Compound & Space group & System & lab value & Functional & Remark & Result \\
\hline
tetragonal Ti$_2$CS$_2$ & I4/mmm & biaxial ε$_∥$ = -1%, (001) plane & - & r2SCAN+rVV10 & doubtful & density of states within about 0.2 eV of the Fermi level 0.177 states/eV per atom \\
monoclinic ordered MgGe$_{0.5}$Si$_{0.5}$N$_2$ & Pc & - & - & GGA-PBEsol & - & mean distance from the Mg site to its 4 nearest neighbours 2.089 Å \\
monoclinic ordered ScTa$_{0.5}$Nb$_{0.5}$O$_4$ & P2 & -1.5% axial strain in the [001] direction & - & r²SCAN & - & energy relative to the unstrained cell 1.902 meV/atom; uniaxial stress, positive in tension -3.324 GPa \\
Cd3PAs & Cmme & - & - & GGA-PBE & - & density of states within about 0.2 eV of the Fermi level 0.166 states/eV per atom \\
tetragonal ordered CuGe$_{0.5}$Sn$_{0.5}$O$_2$ & P4mm & - & - & vdW-DF-C09 & - & formation energy -0.98 eV per atom \\
GaP (gallium phosphide) & - & - & volume = 20.24 Å³/atom (diffraction) & GGA-PBE & - & volume 21.0 Å³ per atom \\
tetragonal ordered K$_{0.5}$Na$_{1.5}$Ga$_3$ & I4mm & at 4.5 GPa & - & AM05 & - & density of states within about 0.2 eV of the Fermi level 0.061 states/eV per atom \\
tetragonal HfVO$_4$ & P$\bar{4}$m2 & - & - & r²SCAN & doubtful: it includes the strain energy of another functional's geometry & formation energy -3.10 eV per atom \\
rhombohedral NaCrSe$_2$ & R$\bar{3}$m & - & - & PET-OMat-S (machine-learned potential) & without LO-TO splitting & highest zone-center phonon frequency 256 cm⁻¹ \\
BaAlGeH & P3m1 & -2.25% uniaxial strain along [0001] & unstrained BaAlGeH (P3m1): volume = 21.32 Å³/atom (300 K, diffraction) & r²SCAN & - & volume 21.3 Å³ per atom \\
orthorhombic ordered Hf$_{0.25}$Zr$_{0.75}$O$_2$ & Amm2 & +1.5% [100] uniaxial strain, lateral dimensions fixed & - & GGA-PBE & - & calculated band gap 3.99 eV \\
ScBN2 & P4/mmm & at 6 GPa & - & GGA-PBE & - & lowest optical phonon at the zone centre (negative if imaginary) -746.9 cm⁻¹ \\
L12 PtAu$_3$ & - & - & - & GGA-PBE & doubtful & density of states within about 0.2 eV of the Fermi level 0.420 states/eV per atom \\
tetragonal YSiGeNbO$_8$ & I$\bar{4}$m2 & - & - & SevenNet-l3i5 (machine-learned potential) & without LO-TO splitting & highest zone-center phonon frequency 988 cm⁻¹ \\
RbAu4Al6 & P-6m2 & - & - & vdW-DF & - & density of states within about 0.4 eV of the Fermi level 0.294 states/eV per atom \\
monoclinic GeSi$_2$N$_4$ & Pm & - & - & r²SCAN & - & hole mass (harmonic mean over directions) 1.154 m_e \\